DFT results

compound	symmetry	system	experiment	theory	remark	result
ordered Mg2Sn0.5Si0.5O4	P3m1	+2% uniaxial strain along [1-100]	-	rigid-ion Morse (force field)	-	energy relative to the unstrained cell -1.110 meV/atom; uniaxial stress, positive in tension -1.582 GPa
HfTiRu3	P4mm	-	-	PET-OMat-S (machine-learned potential)	without LO-TO splitting	highest zone-center phonon frequency 242 cm-1
In2Ga5P6Sb	R3m	+2.25% biaxial strain in the (0001) plane	-	HSE	-	computed band gap 0.66 eV
MnFePdNi	Pmmm	at 3 GPa	-	GGA-PBEsol	-	volume 12.0 Å³/atom
UCo3	R-3m	+1.5% biaxial strain in the (0001) plane	-	LDA	-	volume 12.6 Å³/atom
ordered Mg0.5Zn0.5S0.5Se0.5	Pm	-	-	N12	-	computed band gap 2.17 eV
CClN	Pmmn	at 4.5 GPa	-	PET-OMat-S+D3(BJ) (machine-learned potential)	-	lowest optical phonon at the zone centre (negative if imaginary) 99.48 cm⁻¹
AgH4WNSe4	I-4	on the lattice of AgH4WNS4	-	HSE06+D3	-	computed smallest direct gap 2.147 eV; median energy of the optical transitions 4.777 eV
Ti3Pt	Cmcm	on the lattice of Hf3Pt	-	PET-OMat-S (machine-learned potential)	-	shear modulus (Hill average) 24.08 GPa; Young's modulus (Hill average) 62.36 GPa; Poisson's ratio (Hill average) 0.295; longitudinal speed of sound in a polycrystal 3.492 km/s; transverse speed of sound in a polycrystal 1.883 km/s; elastic Debye temperature 227.9 K
ordered W0.5Mo0.5N	P-6m2	on the lattice of NbMoN2	-	r²SCAN	-	longitudinal speed of sound in a polycrystal 6.546 km/s; transverse speed of sound in a polycrystal 3.447 km/s; elastic Debye temperature 524.6 K
Na2ZrSeO6	R-3	on the lattice of Na2ZrTeO6	-	LDA	-	computed band gap 1.00 eV
Mg2Pb3S3Se2	Imm2	+1% biaxial strain in the (001) plane	-	r²SCAN	-	computed band gap 1.04 eV
MnZnS2	P3m1	spins alternating (0001) planes	-	LDA	-	largest spin moment on one atom 4.126 μB
hexagonal GaTe	-	at 6 GPa	GaTe (C2/m) at ambient pressure: volume = 29.94 Å³/atom (diffraction)	rev-vdW-DF2	-	volume 26.5 Å³/atom
ordered In0.25Al0.5Ga0.25Sb0.75As0.25	Pm	+2% biaxial strain in the (001) plane, other dimensions held	-	GGA-PBEsol	-	energy relative to the unstrained cell 8.409 meV/atom; mean in-plane stress, positive in tension 2.275 GPa
Cs2InH5	P4/mmm	+2% uniaxial strain along [110]	-	MACE-MPA-0 (machine-learned potential)	-	energy relative to the unstrained cell 0.440 meV/atom; uniaxial stress, positive in tension 0.310 GPa